compound  space group  case  experiment  functional  remark  result
trigonal Se  P3_121  Bi_Se defect, 1 in 27  -  LDA  doubtful  substitution energy E_sub -0.04 eV
tetragonal Ag8Ge (silver germanide)  I4/mmm  (100) surface, 8.6 Å film  -  HSE06  -  mean density of states in a window of roughly ±0.2 eV centred on E_F 0.258 states/eV per atom
orthorhombic Ca2AgSi3 (calcium silver silicide)  Fmmm  Sn_Si defect (site 2 of 2), 1 in 12  -  PBEsol  -  substitution energy E_sub 0.49 eV
cubic LiMgN (lithium magnesium nitride)  F-43m  (110) surface, 8.8 Å film  -  TASK  -  electron affinity (EA) 1.10 eV
tetragonal CsHBr2  I4/mcm  -  -  SCAN  -  calculated E_gap 5.21 eV
tetragonal MgY2Al intermetallic  P4/mmm  Ga_Al defect, 1 in 8  -  r2SCAN+SOC  doubtful: it includes the strain energy of another functional's geometry  substitution energy E_sub -0.32 eV
tetradymite-type Sb2SeTe2  R-3m  -  band gap = 0.34 eV (296 K, optical transmission)  HSE06+D3(BJ)  -  calculated widest band gap in the vicinity of the Fermi level 0.269 eV; calculated occupied-unoccupied gap 0.269 eV
rhombohedral Y5Sc3P8 (yttrium scandium phosphide)  R-3m  -  -  PBEsol  -  E_f -1.61 eV/atom
rhombohedral Nb6Al7 intermetallic  R-3m  -  -  PBEsol  -  mean density of states in a window of roughly ±0.4 eV centred on E_F 0.593 states/eV per atom
cubic ZrTiMoCu intermetallic  F-43m  Mn_Ti defect, 1 in 8  -  r2SCAN+rVV10  doubtful  substitution energy E_sub 0.66 eV
orthorhombic WTiMo2S8 (tungsten titanium molybdenum sulfide)  Imm2  -  -  SOGGA11  -  mean density of states in a window of roughly ±0.4 eV centred on E_F 0.279 states/eV per atom
tetragonal Ti2Co2Al intermetallic  P4/mbm  -  -  r²SCAN  -  average volume per atom 13.5 A^3/atom
tetragonal Y3Cu intermetallic  P4/mmm  -  -  LDA  -  calculated E_gap 0.00 eV
SnBiSbTe4  -  neutral Te-on-Sb antisite in a sheet, 28-atom cell  -  HISS  doubtful  work function Φ 4.88 eV
tetragonal Ti2Rh intermetallic  I4/mmm  Zn_Rh defect, 1 in 9  -  PBEsol  -  mean density of states in a window of roughly ±0.4 eV centred on E_F 0.649 states/eV per atom
monoclinic Ta2NbMo8 intermetallic  C2/m  (001) surface, 13.7 Å film  -  PBEsol  -  surface energy 3.57 J/m2